Computed values

formula, symmetry, case, functional, remark, result, experiment
RbCN5O2, "P1, #1", "Ba_Rb, 1 out of 4", AM05, -, calculated widest gap near the Fermi level 2.492 eV; calculated gap between filled and empty levels 0.000 eV, -
AgGaSe2O8, "C2/m, #12", -, DFT-HSE06, -, calculated widest gap near the Fermi level 3.165 eV; calculated gap between filled and empty levels 3.165 eV, -
BaMnZnSe3, "Cmcm, #63", "S_Se (6-fold site), 1 out of 18", r²SCAN50, not the ground state, calculated widest gap near the Fermi level 4.691 eV; calculated gap between filled and empty levels 4.691 eV; net spin moment of the cell 30 μB; largest spin moment on one atom 4.647 μB, -
YSc6N7, "Immm, #71", "O_N (site 4 of 4), 1 out of 14", DFT-HSE06, -, calculated widest gap near the Fermi level 0.996 eV; calculated gap between filled and empty levels 0.000 eV, -
CdZnSe2, C2, -, DFT-HSE06, -, calculated widest gap near the Fermi level 1.841 eV; calculated gap between filled and empty levels 1.841 eV, "CdZnSe2 (alloy, F-43m): band gap 2.1 eV (experimental value quoted from Adachi's 2009 compilation)"
TeS, "P212121, #19", "V_S^{0} (site 1 of 2), simulation box of 32 atoms", r²SCAN+rVV10, -, calculated widest gap near the Fermi level 0.977 eV; calculated gap between filled and empty levels 0.977 eV, -
Ge2AlTaO6, -, two-dimensional crystal, HSE12, -, calculated widest gap near the Fermi level 4.261 eV; calculated gap between filled and empty levels 4.261 eV, -
BaZrAs2O8, "P-3, #147", "Bi_As, 1 out of 6", r²SCAN+D3(BJ), -, calculated widest gap near the Fermi level 2.398 eV; calculated gap between filled and empty levels 2.385 eV, -
niobium oxide arsenate, "P4/n, #85", -, SCAN0, -, calculated widest gap near the Fermi level 5.906 eV; calculated gap between filled and empty levels 5.906 eV, -
LiSc2BiO6, "R3, #146", "Sb_Bi, 14.3% Sb-doped", HISS, doubtful: the cell isn't fully relaxed, calculated widest gap near the Fermi level 4.811 eV; calculated gap between filled and empty levels 4.811 eV, -
CdZnSeTe, "I212121, #24", "V_Te^{0} (site 2 of 2), simulation box of 32 atoms", DFT-PBEsol, -, calculated widest gap near the Fermi level 1.117 eV; calculated gap between filled and empty levels 1.117 eV, -
La2ScTaO7, "Imma, #74", "Sn_Sc, 1 out of 4", DFT-PBEsol, -, calculated widest gap near the Fermi level 3.611 eV; calculated gap between filled and empty levels 0.000 eV, -
rhombohedral BiFeO3, R3c, "Au substituting for Fe, 1 in 8", DFT-HSE06, -, calculated widest gap near the Fermi level 2.329 eV; calculated gap between filled and empty levels 2.329 eV; net spin moment of the cell 3 μB; largest spin moment on one atom 4.064 μB, -
La2TeH4, "R-3m, #166", "V_La^{0}, simulation box of 49 atoms", DFT-HSE06, -, calculated widest gap near the Fermi level 2.413 eV; calculated gap between filled and empty levels 0.000 eV, -
Bi2S2Se, "Immm, #71", -, SCAN+rVV10, -, calculated widest gap near the Fermi level 0.802 eV; calculated gap between filled and empty levels 0.802 eV, -
trigonal Se, P3121, "Al substituting for Se, 5.56% Al", r²SCAN+D3(BJ), -, calculated widest gap near the Fermi level 0.424 eV; calculated gap between filled and empty levels 0.000 eV, undoped Se (P3121): band gap 1.74 eV